Calculated properties

Au$_3$Ga$_3$Hf$_2$ (Amm2, No. 38), -2.4% uniaxial strain along [001]; PBEsol; lattice constant a: 4.653 Å; lattice constant b: 6.026 Å; lattice constant c: 9.746 Å; density: 14.06 g/cm³; mean distance to the nearest neighbour: 2.812 Å; shortest distance from Ga to its first shell of neighbours: 2.803 Å
Si$_{11}$Sn (P3m1, No. 156); PBEsol; formation energy: 0.07 eV per atom
O$_5$TaV (P2/m, No. 10), +2% biaxial strain in the (001) plane; HSEsol; theoretical smallest direct gap: 2.537 eV
Pb4Hg4S7Se (Cm), on the lattice of Pb4Cd4S7Se; LDA (remark: doubtful); hole mass (harmonic mean over directions): 0.463 m_e
LiCu2P2 (I4/mmm); LDA; volume: 13.6 Å³ per atom; vs measured: volume 14.43 Å³/atom (diffraction)
SnGe2SiO8 (Immm); PBEsol; hole mass (harmonic mean over directions): 1.319 m_e; shear modulus (Hill average): 128.7 GPa; Young's modulus (Hill average): 325.7 GPa; highest zone-centre vibration of the computed cell: 831.0 cm⁻¹; energy relative to the Cmmm order: 10.89 meV/atom
O$_6$SnSr$_2$Zr (I4/m, No. 87); rigid-ion Morse (force field) (remark: without LO-TO splitting); highest zone-center phonon: 903 cm⁻¹
B3 CTi; WC; Poisson's ratio (Hill average): 0.407; longitudinal speed of sound in a polycrystal: 7.558 km/s; transverse speed of sound in a polycrystal: 2.991 km/s; elastic Debye temperature: 430.4 K; vs measured: CTi (Fm-3m): Poisson's ratio 0.19 (ceramic, 298 K, hot-pressed, pulse echo overlap), longitudinal speed of sound 10.09 km/s (ceramic, 96% dense, pulse-echo ultrasonic), transverse speed of sound 6.1 km/s (ceramic, 96% dense, pulse-echo ultrasonic), Debye temperature 916 K (single crystal)
zinc-blende GaBi (F-43m); PET-OMat-S (machine-learned potential); volume: 33.9 Å³ per atom
TiPtPd2Si4 (Pm), -3% uniaxial strain along [010]; PBEsol; theoretical band gap: 0.00 eV
CRe$_2$SiY (Cmcm, No. 63), +0.5% uniaxial strain along [001]; r²SCAN; longest distance from Si to its first shell of neighbours: 2.492 Å; mean transverse strain: -0.172 %
Ru4GeSi3 (R3); r²SCAN; shear modulus (Hill average): 106.8 GPa; Young's modulus (Hill average): 274.4 GPa; elastic constant C11: 375.1 GPa; elastic constant C12: 142.3 GPa; elastic constant C13: 118.9 GPa
TiSn3O8 (I-42m); PBEsol; static dielectric constant: 122.5
Au$_2$HgSn (P-6m2, No. 187), at 2 GPa; LDA; lattice constant a: 4.221 Å; lattice constant c: 16.55 Å; density: 13.91 g/cm³; mean distance to the nearest neighbour: 2.771 Å; shortest distance from Hg to its first shell of neighbours: 2.790 Å; longest distance from Hg to its first shell of neighbours: 2.798 Å
wurtzite InP (P6$_3$mc, No. 186); GW (G₀W₀@LDA); theoretical smallest direct gap: 1.037 eV; vs measured: InP (P63mc): band gap 1.42 eV (nanostructure, 300 K, photoluminescence)
NbReS$_2$Se$_2$ (P3m1, No. 156); r²SCAN+rVV10; formation energy: -0.72 eV per atom